Computed values

| formula | space group | case | theory | remark | result | experiment |
|---|---|---|---|---|---|---|
| orthorhombic Ba₃SnCl₂ | Immm | - | GGA-PBEsol | - | bulk modulus K 23 GPa | - |
| tetragonal Ca₅Mg₄Y | P4/mmm | neutral calcium-on-magnesium antisite defect (CaMg) (site 1 of 2), 40-atom host supercell | r²SCAN | - | density of states within about 0.4 eV of the Fermi energy 1.021 states/eV per atom | - |
| monoclinic Bi₃SeS₃ | P2₁/m | - | r²SCAN | - | lowest zone-centre optic mode frequency (negative when imaginary) 25.46 1/cm | - |
| Li3TaO4 | I-43m | Mg substituting for Li, 1 in 12 | r²SCAN | - | calculated max. energy gap near EF 4.141 eV; calculated E_LUMO − E_HOMO 0.130 eV | undoped Li3TaO4 (alloy, Fm-3m): band gap 4.65 eV |
| orthorhombic ordered PbSe₀.₇₅Te₀.₂₅ | Cmmm | neutral selenium-on-lead antisite defect (SePb) (next to 4 Se and 2 Te), 32-atom supercell, referenced to the pure elements | GGA-PBEsol | - | formation energy E_f 1.98 eV | - |
| Cs₂RbScF₆ | - | film, in (110) orientation,, roughly 13 angstroms thick, using the ordered phase's crystallographic axes, outermost fluorine atoms replaced by chlorine | HISS+SOC | - | electron affinity 2.02 eV | - |
| trigonal ordered NbMoS₁.₅Se₂.₅ | P3m1 | substitutional arsenic impurity at the selenium site (AsSe) (site 2 of 5), substituted fraction x = 1/15 | GFN1-xTB (tight binding) | - | density of states within about 0.4 eV of the Fermi energy 0.745 states/eV per atom | - |
| (1 0 0)-oriented tetragonal BaCu₂Sb₂ surface | P4/nmm | 9.3-Å-thick slab | MS-B86bl | - | WF 3.65 eV | - |
| (0 0 1)-oriented cubic V₄GaSe₈ surface | - | 5.0-Å-thick slab | r²SCAN | - | WF 5.01 eV | - |
| WCrB | Immm | (100) surface, 7.6 Å film | r²SCAN | - | calculated Eg 0.00 eV | - |
| ZrTiFe2H2 | C2/m | - | HSE | doubtful: the cells may be in different spin or electronic states, so their differences needn't come from the stated change | density of states within about 0.4 eV of the Fermi energy 0.341 states/eV per atom; alloy formation enthalpy from the Pmma parent compounds TiFeH and ZrFeH 181.9 meV atom⁻¹ | - |
| TeI4 | P-1 | neutral I vacancy (site 3 of 4), 30-atom cell, I-rich | rVV10 | - | formation energy E_f 1.60 eV | - |